First-principles data

We ran PET-OMat-S (machine-learned potential) on α-iron disilicide and found that its cell volume per atom is 13 Å3/atom. Measurements on it find a volume of 12.47 Å³/atom (diffraction).
When rhombohedral ordered Zr0.5Ti0.5N in R-3m (+2% equibiaxial strain in (0001)) is calculated with PET-OMat-S (machine-learned potential), the cell volume per atom is 11 Å3/atom.
When monoclinic GeSiN2O in P21 (-1% equibiaxial strain in (100)) is calculated with DFT-PBE, the cell volume per atom is 13 Å3/atom.
We ran DFT-PBEsol on trigonal VTaNbC3 in P-3m1 (P-3m1-ordered, unlike-pair fraction 0%) and found that its cell volume per atom is 10 Å3/atom.
We ran SevenNet-0+D3(BJ) (machine-learned potential) on rhombohedral ordered AlP0.5As0.5 in R3m (+2.25% equibiaxial strain in (11-20)) and found that its cell volume per atom is 22 Å3/atom.
We ran SevenNet-l3i5+D3(BJ) (machine-learned potential) on trigonal In4Ga4SSe7 in P3m1 (+1.5% equibiaxial strain in (0001)) and found that its cell volume per atom is 27 Å3/atom.
We ran revTPSS on rhombohedral HfTaCSi in R3m and found that its cell volume per atom is 14 Å3/atom.
We ran PET-OMAD-S (machine-learned potential) on monoclinic TiTaMo4 in P2/m (+0.75% equibiaxial strain in (001)) and found that its cell volume per atom is 16 Å3/atom.